Simulation summary

Calculations on HgIn2Se2Te2 in C2 with HSE06 hybrid DFT yield a density of 6.055 g/cm^3, an average nearest-neighbor distance ⟨dNN⟩ of 2.684 Å, a unit-cell edge length a of 8.613 Å, a unit cell dimension b of 12.03 Å, a cell parameter along the c axis of 6.183 Å and a conventional-cell β of 133.8 deg.

With r2SCAN meta-GGA, we obtain for Ga2Si2O7 in C2/m a density of 4.459 g/cm^3, an average nearest-neighbor distance ⟨dNN⟩ of 1.676 Å, a unit-cell edge length a of 6.263 Å, a unit cell dimension b of 8.101 Å, a cell parameter along the c axis of 4.669 Å and a conventional-cell β of 104.7 deg.

Calculations on InWTiC in P63mc with r2SCAN meta-GGA yield a density of 10.20 g/cm^3, an average nearest-neighbor distance ⟨dNN⟩ of 2.326 Å, a unit-cell edge length a of 3.094 Å, a cell parameter along the c axis of 14.08 Å and a mean distance between the tungsten site and the 3 closest atoms of 2.129 Å.

With r2SCAN meta-GGA, we obtain for BeCsP in P4/nmm a density of 3.860 g/cm^3, an average nearest-neighbor distance ⟨dNN⟩ of 2.649 Å, a unit-cell edge length a of 3.921 Å, a cell parameter along the c axis of 9.674 Å and a mean distance between the beryllium site and the 4 closest atoms of 2.291 Å.

Calculations on Sc4NS3 in Cmmm with r2SCAN meta-GGA yield a density of 3.734 g/cm^3, an average nearest-neighbor distance ⟨dNN⟩ of 2.409 Å, a unit-cell edge length a of 7.238 Å, a unit cell dimension b of 10.12 Å, a cell parameter along the c axis of 3.521 Å and a mean distance between the nitrogen site and the 6 closest atoms of 2.312 Å.

With r2SCAN meta-GGA, we obtain for HgZn3Te4 in P3m1 a density of 6.228 g/cm^3, an average nearest-neighbor distance ⟨dNN⟩ of 2.672 Å, a unit-cell edge length a of 4.387 Å, a cell parameter along the c axis of 14.51 Å and a mean distance between the tellurium site and the 4 closest atoms of 2.700 Å.

With r2SCAN meta-GGA, we obtain for Mo2Si in P4/nmm a density of 8.164 g/cm^3, an average nearest-neighbor distance ⟨dNN⟩ of 2.536 Å, a unit-cell edge length a of 3.622 Å, a cell parameter along the c axis of 6.822 Å and a mean first-shell distance at the Mo site of 2.601 Å.

With HSE06 hybrid DFT, we obtain for alpha-Hg3S2Cl2 a density of 6.446 g/cm^3, an average nearest-neighbor distance ⟨dNN⟩ of 2.559 Å, a unit-cell edge length a of 9.123 Å and a mean distance between the sulfur site and the 3 closest atoms of 2.414 Å. Experiment gives it a density of 6.8 g/cm³ (single crystal) and a = 8.94 Å (Guinier powder X-ray diffraction).

Calculations on Bi3PS2 in Immm with DFT (PBEsol) yield a density of 8.191 g/cm^3, an average nearest-neighbor distance ⟨dNN⟩ of 2.875 Å, a unit-cell edge length a of 4.498 Å, a unit cell dimension b of 5.784 Å, a cell parameter along the c axis of 11.25 Å and a mean distance between the bismuth site and the 6 closest atoms of 2.917 Å.

With r2SCAN meta-GGA, we obtain for AuB in P-3m1 a density of 13.30 g/cm^3, an average nearest-neighbor distance ⟨dNN⟩ of 1.996 Å, a unit-cell edge length a of 2.975 Å, a cell parameter along the c axis of 6.768 Å and a mean distance between the gold site and the 4 closest atoms of 2.652 Å.

With rVV10, we obtain for SnSe2 in R-3m a density of 5.559 g/cm^3, an average nearest-neighbor distance ⟨dNN⟩ of 2.780 Å, a unit-cell edge length a of 3.925 Å, a cell parameter along the c axis of 18.58 Å and a mean distance between the tin site and the 6 closest atoms of 2.780 Å. When SnSe2 (trigonal, P-3m1) is measured, the density is 6.01 g/cm³.

Calculations on InCu3C in Pm-3m with r2SCAN meta-GGA yield a density of 8.205 g/cm^3, an average nearest-neighbor distance ⟨dNN⟩ of 2.168 Å, a unit-cell edge length a of 4.005 Å and a mean distance between the copper site and the 2 closest atoms of 2.003 Å.

Calculations on ScTaO2 in R3m with DFT (PBEsol) yield a density of 9.752 g/cm^3, an average nearest-neighbor distance ⟨dNN⟩ of 2.212 Å, a unit-cell edge length a of 2.889 Å, a cell parameter along the c axis of 18.22 Å and a mean distance between the oxygen site and the 6 closest atoms of 2.258 Å.

With r2SCAN meta-GGA, we obtain for CsRbLi4I6 in C2/m a density of 3.801 g/cm^3, an average nearest-neighbor distance ⟨dNN⟩ of 2.980 Å, a unit-cell edge length a of 7.880 Å, a unit cell dimension b of 14.68 Å, a cell parameter along the c axis of 7.878 Å and a conventional-cell β of 104.9 deg.

Calculations on PtMoTiHf in P4mm with r2SCAN meta-GGA yield a density of 12.75 g/cm^3, an average nearest-neighbor distance ⟨dNN⟩ of 2.766 Å, a unit-cell edge length a of 3.258 Å, a cell parameter along the c axis of 6.348 Å and a mean distance between the platinum site and the 14 closest atoms of 2.998 Å.

Calculations on Pb3CaF8 in Pm-3m with HSE06 hybrid DFT yield a density of 6.800 g/cm^3, an average nearest-neighbor distance ⟨dNN⟩ of 2.463 Å, a unit-cell edge length a of 5.835 Å, a mean interatomic distance between calcium and its 8 nearest neighbouring atoms of 2.431 Å and a mean interatomic distance between lead and its 8 nearest neighbouring atoms of 2.560 Å.